DFT results

When Ba (Im-3m) is measured, the bulk modulus is 10.5 GPa. Within LDA, bcc Ba is found to have a bulk modulus B<sub>0</sub> of 10 GPa.

Within GGA-PBEsol, AlB2-type NbB2 (space group P6/mmm) is found to have a bulk modulus B<sub>0</sub> of 303 GPa.

Na<sub>3</sub>Sc<sub>2</sub>InS<sub>6</sub> (space group C2/m) was studied in PET-OMAD-S (machine-learned potential), where its bulk modulus B<sub>0</sub> equals 51 GPa.

Within GGA-PBEsol, MgSc (space group R-3m) is found to have a bulk modulus B<sub>0</sub> of 52 GPa.

When AlN (wurtzite, P63mc) at ambient pressure is measured, the bulk modulus is 210 GPa (300 K, adiabatic, derived from single-crystal stiffnesses). Within GGA-PBEsol, wurtzite AlN (space group P6<sub>3</sub>mc) (at 10 GPa) is found to have a bulk modulus B<sub>0</sub> of 240 GPa.

In the lab, SnTe (Fm-3m) shows a bulk modulus of 42 GPa (rock-salt). Within GGA-PBEsol, beta-SnTe is found to have a bulk modulus B<sub>0</sub> of 48 GPa.

Experimentally, unstrained GaN (hexagonal, P63mc) has a bulk modulus of 188 GPa. wurtzite GaN (space group P63mc) (-0.75% biaxial strain in the (0001) plane) was studied in GGA-PBEsol, where its bulk modulus B<sub>0</sub> equals 200 GPa.

Experiment gives InN (Fm-3m) a bulk modulus of 170 GPa. Within GGA-PBEsol, rock-salt InN (space group Fm-3m) is found to have a bulk modulus B<sub>0</sub> of 180 GPa.

RuZr3N4 (space group I4/mmm) was studied in MACE-MPA-0 (machine-learned potential), where its bulk modulus B<sub>0</sub> equals 227 GPa.

Within GGA-PBEsol, SbI (space group P63/mmc) is found to have a bulk modulus B<sub>0</sub> of 48 GPa.

CuRu3 (space group P4/mmm) was studied in GGA-PBE, where its bulk modulus B<sub>0</sub> equals 247 GPa.

Experiment gives unstrained SrS (Fm-3m) a bulk modulus of 58 GPa. Within GGA-PBEsol, rock-salt SrS (space group Fm-3m) (-1.5% biaxial strain in the (001) plane) is found to have a bulk modulus B<sub>0</sub> of 59 GPa.

Within PET-OMAD-S (machine-learned potential), GaInP2 (space group P3m1) is found to have a bulk modulus B<sub>0</sub> of 69 GPa.

Experiment gives Au (Fm-3m) a bulk modulus of 167 GPa (fcc, ultrasonic). Within GGA-PBEsol, Au (space group Fm-3m) is found to have a bulk modulus B<sub>0</sub> of 177 GPa.

Within PET-OMAD-S (machine-learned potential), 2H-CuScO<sub>2</sub> (space group P6<sub>3</sub>/mmc) is found to have a bulk modulus B<sub>0</sub> of 143 GPa.

Within GGA-PBEsol, TiWCo<sub>6</sub> (space group P-6m2) is found to have a bulk modulus B<sub>0</sub> of 278 GPa.

Measurements on SnO2 (P42/mnm) find a bulk modulus of 205 GPa. Within GGA-PBEsol, SnO<sub>2</sub> (space group I-42d) is found to have a bulk modulus B<sub>0</sub> of 13 GPa.

In experiments on Sr (fcc, Fm-3m), the bulk modulus is 11.6 GPa. bcc Sr was studied in GGA-PBEsol, where its bulk modulus B<sub>0</sub> equals 13 GPa.

Within PET-OMAD-S (machine-learned potential), Al4SbAs3 (space group P-43m) is found to have a bulk modulus B<sub>0</sub> of 62 GPa.

Within GGA-PBEsol, ordered YSb<sub>0.75</sub>P<sub>0.25</sub> (space group Pm-3m) is found to have a bulk modulus B<sub>0</sub> of 70 GPa.

delafossite AgInO2 (space group R-3m) (at 8 GPa) was studied in GGA-PBEsol, where its bulk modulus B<sub>0</sub> equals 160 GPa.

AlZrC<sub>2</sub> (space group R-3m) was studied in GGA-PBEsol, where its bulk modulus B<sub>0</sub> equals 205 GPa.

When NbP (I41md) is measured, the bulk modulus is 207 GPa (synchrotron XRD in a diamond anvil cell). Within PET-OMAD-S (machine-learned potential), NbP (space group I4<sub>1</sub>md) is found to have a bulk modulus B<sub>0</sub> of 177 GPa.

Within PET-OMAD-S (machine-learned potential), Pb<sub>2</sub>ZnTe<sub>3</sub> (space group P-3m1) is found to have a bulk modulus B<sub>0</sub> of 45 GPa.

Within PET-OMAD-S (machine-learned potential), Cd4SeS3 (space group Cm) is found to have a bulk modulus B<sub>0</sub> of 58 GPa.

Within GGA-PBEsol, YCdPb (space group F-43m) is found to have a bulk modulus B<sub>0</sub> of 51 GPa.

Within GGA-PBEsol, Ga3P2Sb (space group P3m1) is found to have a bulk modulus B<sub>0</sub> of 69 GPa.

As measured, CsCl (Pm-3m) has a bulk modulus of 18.2 GPa (isothermal, zero pressure). Within r²SCAN, α-CsCl (space group Pm-3m) is found to have a bulk modulus B<sub>0</sub> of 19 GPa.

Within GGA-PBEsol, MgBeSe<sub>2</sub> (space group P3m1) is found to have a bulk modulus B<sub>0</sub> of 58 GPa.

Within LDA, L10 PdZn (space group P4/mmm) is found to have a bulk modulus B<sub>0</sub> of 191 GPa.

Within PBE+D3(BJ), orthorhombic SiS<sub>2</sub> is found to have a bulk modulus B<sub>0</sub> of 17 GPa.

CaAg<sub>3</sub> (space group Pm-3m) was studied in GGA-PBEsol, where its bulk modulus B<sub>0</sub> equals 68 GPa.